Simulation summary

formula	symmetry	case	theory	remark	result	measured
zinc-blende SiGe(110) surface	-	d_slab = 3.9 Å, hydrogen termination	HSE06@PBE	-	calculated minimum direct energy gap 2.863 eV	-
HfCl4	P2/c	-	PET-MAD-S 1.6+D3(BJ) (machine-learned potential)	-	V/N 27.2 Å³/atom	volume = 27.35 Å³/atom (diffraction)
TiHfCN	I-4m2	neutral N vacancy (next to 4 Hf and 2 Ti), 32-atom cell, from the pure elements	AM05	doubtful: it includes the strain energy of another functional's geometry	formation energy 3.81 eV	-
3C-SiC	F-43m	substitutional gallium on the silicon site, 1 of 16 replaced	GGA-PBEsol	doubtful	net spin magnetic moment per cell 0.219 μ_B; largest on-site spin moment 0.015 μ_B	-
YGaSe3	P3m1	neutral yttrium vacancy, 35 atoms per supercell	PBE+D3(BJ)	-	mean radial displacement of the defect's first coordination shell (positive outward) -0.236 Å; greatest distance moved by any host atom 0.253 Å	-
SnSSe	-	2D sheet	r2SCAN meta-GGA	doubtful	EA 5.20 eV	-
NiPtCd2Al8	P2/m	neutral aluminum vacancy (next to 3 Cd and 1 Pt), 24-atom supercell, referenced to the pure elements	PET-OMat-S (machine-learned potential)	-	formation energy 0.15 eV	-
C15 ZrV2	Fd-3m	Ta substituting for Zr, 1 in 8	GGA-PBEsol	-	energy of substitution -0.29 eV	-
Ba2PbZn3O6	C2	-	MACE-MPA-0 (machine-learned potential)	-	heat of formation -1.85 eV atom⁻¹	-
SnSiGe2	R3m	substitutional boron on the silicon site, 1 of 7 replaced	optB86b-vdW	doubtful: it includes the strain energy of another functional's geometry	energy of substitution 0.95 eV	-
Pt4SeS7	P3m1	2D sheet, layer number N = 1	DFT-LDA	doubtful	EA 4.56 eV	-
GaAlPAs(11-20) surface	P3m1	5.9 Å thin film	PET-OMAD-S (machine-learned potential)	-	surface energy 0.78 J m⁻²	-
α-MgCl2	R-3m	sheet, 3 layers	r²SCAN+D3(BJ)	-	mean nearest-neighbor separation 2.492 Å; thickness between the outermost atoms 14.45 Å; mean interlayer distance 5.853 Å	-
antiperovskite Li3OBr	-	neutral oxygen vacancy, 40 atoms per supercell	GGA-PBEsol	-	mean radial displacement of the defect's first coordination shell (positive outward) 0.090 Å; greatest distance moved by any host atom 0.090 Å	-
LaYO3	P3m1	-	GGA-PBEsol	-	calculated widest DOS gap near the Fermi level EF 3.991 eV; calculated E_gap (HOMO-LUMO) 3.991 eV	-
WMoSi4	P4/mmm	-	GGA-PBEsol	-	lattice parameter a 3.200 Å; c 7.828 Å	-
HfZr3	P63/mmc	-	GGA-PBEsol	-	V/N 22.2 Å³/atom	-
Y2Hf2O7	C2/m	(010) surface, 9.4 Å film	DFT-LDA	-	calculated minimum direct energy gap 3.719 eV	-
Hf2Ti3N5	I4/mmm	O substituting for N (next to 1 Hf and 5 Ti), 10% O	GGA-PBEsol	-	density of states within about 0.4 eV of the Fermi energy 0.395 states/eV per atom	-
RuIrCo(100) surface	Imm2	4.0 Å thin film	GGA-PBE	-	surface energy 2.76 J m⁻²	-
Pt	-	slab model of the (111) surface, ca. 12 Å thick, outermost platinum exchanged for nickel	GGA-PBE	-	density of states within about 0.2 eV of the Fermi energy 1.887 states/eV per atom; spin polarization around the Fermi energy -52.36 %; largest on-site spin moment 0.872 μ_B	-
Mo2As2O(0001) surface	R-3m	12.6 Å thin film	GGA-PBE	-	work function Φ 4.53 eV	-
VCo2NiSi2	Pmn21	-	GGA-PBE	-	heat of formation -0.46 eV atom⁻¹	-
delafossite CuInO2	R-3m	-	GGA-PBE	-	V/N 14.3 Å³/atom	volume = 13.60 Å³/atom (diffraction)